Simulation summary

Crystal & Space group & System & lab value & Functional & Remark & Energy of formation [eV/atom] \\
\hline
1T-Se$_{2}$Ti & - & - & - & SevenNet-l3i5 (machine-learned potential) & doubtful: it includes the strain energy of another functional's geometry & -1.10 \\
orthorhombic B$_{4}$Mn$_{4}$TiV$_{3}$ & Amm2, orthorhombic & - & - & DFT-PBEsol & - & -0.53 \\
cubic ordered Si$_{0.5}$Sn$_{0.5}$ & F-43m, cubic & - & - & DFT-PBEsol & - & 0.14 \\
monoclinic BiSbTe$_{3}$ & P2$_{1}$/m, monoclinic & isolated sheet, 1 ML & - & r2SCAN+D3(BJ) & - & -0.14 \\
monoclinic Al$_{6}$NbTi & C2/m, monoclinic & - & - & DFT-PBEsol & doubtful: it includes the strain energy of another functional's geometry & -0.41 \\
monoclinic Cu$_{2}$S$_{3}$Sn & Cc, monoclinic & - & formation enthalpy -264 kJ/mol (from its formation enthalpy from sulphides) & DFT (LDA) & doubtful: it includes the strain energy of another functional's geometry & -0.45 \\
trigonal ordered Sn$_{0.5}$Ge$_{0.5}$ & P-3m1, trigonal & - & - & rev-vdW-DF2 & doubtful: it includes the strain energy of another functional's geometry & 0.14 \\
tetragonal AlAs$_{4}$Ga$_{4}$P & I-4m2, tetragonal & - & - & PBE+D3 & - & -0.40 \\